Computed values

delta-NbN, at 9 GPa
functional: PET-OMAD-S (machine-learned potential)
longitudinal sound velocity v_l (polycrystalline): 8.071 km s⁻¹
transverse acoustic velocity v_T in polycrystalline form: 4.256 km s⁻¹
θ_D^el: 652.4 K
measured: NbN (Fm-3m) at ambient pressure: Debye temperature = 363 K (calorimetric, heat capacity); NbN (hexagonal epsilon-NbN, P63/mmc) at ambient pressure: longitudinal speed of sound = 8.77 km/s (ceramic, 300 K, ultrasonic interferometry), transverse speed of sound = 4.91 km/s (ceramic, 300 K, ultrasonic interferometry)

cubic PbTiO3, started as Pm-3m
functional: LDA
calculated band gap: 1.51 eV

CaSrTi2O6 in No. 99
functional: PBEsol
V/N: 11.7 Å^3/atom

EuScMn4P4 in No. 10, +0.8% uniaxial strain along [010]
functional: PBEsol
first-shell P bond distance (max.): 2.298 Å
mean lateral strain ε_lat: -0.276 %

Ti6NbN7 in R-3m
functional: PET-OMat-S (machine-learned potential)
V/N: 9.8 Å^3/atom

NbP in No. 194
functional: PBEsol
DOS within ~0.2 eV of E_F: 0.496 states/eV per atom
average Fermi velocity: 4.326 10⁵ m/s
modulus of rigidity (Hill average): 39.04 GPa
E_VRH: 107.6 GPa
ΔE relative to I41md: 519.6 meV/atom
Hill-averaged Poisson ratio: 0.378

TaV4WC6 in P-6, +1.6% biaxial strain in the (0001) plane
functional: PET-OMat-S (machine-learned potential)
V/N: 10.1 Å^3/atom

CuGaSSe in No. 156, -1.5% uniaxial strain along [0001]
functional: PBEsol
V/N: 20.1 Å^3/atom

t-HfO2, -3.6% biaxial strain in the (100) plane
functional: LDA
V/N: 10.1 Å^3/atom
measured: unstrained HfO2 (P21/c): volume = 11.53 Å³/atom (diffraction)

GeSiO4 in No. 4, -3.6% biaxial strain in the (100) plane
functional: PET-OMat-S (machine-learned potential)
energy difference ΔE with respect to the unstrained lattice: 6.316 meV/atom
average of the two in-plane principal stresses (tension taken as positive): -1.886 GPa

Mo3Al5 in No. 123
functional: PBE
lattice parameter a: 3.827 Å
cell length c: 8.372 Å
ρ_calc: 5.725 g/cc
mean nearest-neighbour distance: 2.706 Å

Ta3SbO10 in No. 6
functional: TPSS
remark: doubtful: it includes the strain energy of another functional's geometry
formation enthalpy: -2.33 eV/atom

Li5NCl2 in R-3m, -0.75% uniaxial strain along [1-100]
functional: r2SCAN
mean lateral strain ε_lat: 0.150 %

Hf3Nb5N8 in Fmm2, -1.5% biaxial strain in the (001) plane
functional: PBEsol
V/N: 10.5 Å^3/atom

TiTa in No. 65, +3% uniaxial strain along [100]
functional: MACE-MPA-0 (machine-learned potential)
V/N: 17.7 Å^3/atom

NaBiO2 in No. 194
functional: PBEsol
remark: doubtful: it includes the strain energy of another functional's geometry
ΔE relative to P4mm: 103.8 meV/atom

Rb3Mn2VO6 in No. 2
functional: PBE+U
V/N: 18.2 Å^3/atom

Sr2MnCoO6 in P4/mmm
functional: PET-OMat-S (machine-learned potential)
remark: without LO-TO splitting
top zone-centre optical mode: 486 cm⁻¹

1T-VSe2 in No. 164, on the lattice of PtSe2
functional: PBE+D3(BJ)
remark: without LO-TO splitting
top zone-centre optical mode: 236 cm⁻¹

KSnI2Br in Amm2, at 6 GPa
functional: r2SCAN
lattice parameter a: 5.567 Å
lattice parameter b: 11.63 Å
cell length c: 11.26 Å
ρ_calc: 4.479 g/cc
mean nearest-neighbour distance: 2.947 Å
d_min(Br–first shell): 2.699 Å

NiAs2 in No. 225
functional: PBE
V/N: 16.8 Å^3/atom
measured: NiAs2 (Pnnm): volume = 16.29 Å³/atom (diffraction)

In2PAs in No. 115
functional: PBEsol
ρ_calc: 5.202 g/cc
mean nearest-neighbour distance: 2.584 Å
lattice parameter a: 4.232 Å
cell length c: 11.96 Å
mean distance between the indium site and the 4 closest atoms: 2.591 Å

perovskite InCrO3
functional: PBE+U
V/N: 11.0 Å^3/atom

AlB5N3As3 in Cm
functional: PET-OMAD-S (machine-learned potential)
modulus of rigidity (Hill average): 108.0 GPa
E_VRH: 265.9 GPa